Computed values

EuOBr (P4/nmm, No. 129) by DFT-r2SCAN → shear modulus G 21 GPa, Young's modulus 52 GPa
DyCoSi₂ (Cmcm, No. 63), (131)-oriented surface, spin-restricted by DFT-r2SCAN → WF 4.08 eV
C₆N₄ (P2₁/c, No. 14) by r2SCAN+rVV10 → shear modulus G 5 GPa, Young's modulus 14 GPa
Ti₂Ni₃Zn (P6₃/mmc, No. 194), (0001)-oriented surface by DFT-r2SCAN → r2SCAN-calculated oxygen adsorption energy ΔE_O -1.496 eV
ZrZn (Pm3̄m, No. 221), (110)-oriented surface by DFT-r2SCAN → r²SCAN adsorption energy E_ads of molecularly adsorbed NH₃ -1.14 eV
CaZr(BO₃)₂ (R3̄, No. 148) by DFT-r2SCAN → volumetric mass density 3.64 g/cm^3, energy relative to the most stable decomposition products 9 meV per atom, atomisation energy per atom 6.89 eV atom⁻¹
Sc3IrCu2 (P-3m1) by DFT-r2SCAN (remark: 54% if the elements aren't told apart) → percentage of total facet area from the dominant form in the equilibrium morphology 27 %
Sc₂IrGa₈ (P4/mmm, No. 123) by DFT-r2SCAN → volumetric mass density 7.47 g/cm^3, energy relative to the most stable decomposition products 1 meV per atom, atomisation energy per atom 3.97 eV atom⁻¹, DOS at the Fermi level 0.33 per eV per atom
α-SeO₂ by HSE06+D3 → atomic volume 14.4 Å³ per atom [measured: volume = 14.58 Å³/atom (139 K, diffraction)]
Sc₃MgAu₄ (R3̄m, No. 166) by r2SCAN, for its lowest face → specific surface energy 1.17 J/m^2, Φ 3.75 eV
AgCu2SbTe4 (I-42m), interstitial Cl by r2SCAN+rVV10 → lattice volume expansion due to a single chlorine interstitial 11.2 Å³, change in the cell's net magnetic moment due to a single chlorine interstitial 0.00 μB
CdSe2O5 (C2/c) by DFT-r2SCAN → calculated energy gap 3.57 eV
MnIrO₄ (I4₁md, No. 109), (100)-oriented surface by DFT-r2SCAN → WF 6.44 eV
La₄Zn₂N (C2/m, No. 12), (100)-oriented surface by DFT-r2SCAN → surface energy γ 0.78 J/m^2
CeCoAl₄ (Pmma, No. 51) by DFT-PBEsol → formation enthalpy -0.47 eV atom⁻¹
Hg₁₂Cd₁₁CrO₂₄ (C2/m, No. 12) by r2SCANh → volumetric mass density 8.81 g/cm^3, energy relative to the most stable decomposition products 24 meV per atom
LuGaO₃ (P6₃cm, No. 185) by G0W0@r2SCAN → quasi-particle gap from single-shot GW 5.25 eV
Ag12Zn12PdIn11Se36 (Cm) by r2SCAN+rVV10 → volumetric mass density 5.67 g/cm^3, energy relative to the most stable decomposition products 40 meV per atom, atomisation energy per atom 3.18 eV atom⁻¹, DOS at the Fermi level 0.00 per eV per atom
La₂ZnNiO₆ (R3̄, No. 148) by DFT-HSE06 → calculated energy gap 2.31 eV
PrSbO4 (P21/c) by DFT-r2SCAN → formation enthalpy -2.53 eV atom⁻¹
ordered MgGeAs₁.₅P₀.₅ (C2, No. 5), point defect Hᵢ by r2SCAN, against HSE06's band edges → donor ionisation energy (EC − ED) 0.62 eV, deepest defect transition level, from the nearer of the VBM and CBM 0.62 eV, acceptor ionization energy 1.15 eV, formation energy of interstitial H⁺ with the Fermi level at the valence band maximum 0.68 eV
CaCo₂B₆ (Immm, No. 71) by DFT-r2SCAN → bulk modulus K 221 GPa
CsBF₄ (Pnma, No. 62) by DFT-r2SCAN → formation enthalpy -3.26 eV atom⁻¹ [measured: formation enthalpy = -1887.8 kJ/mol (298 K)]
Cu₂CdGeTeS₃ (Cm, No. 8) by r2SCAN+rVV10 → bulk modulus K 72 GPa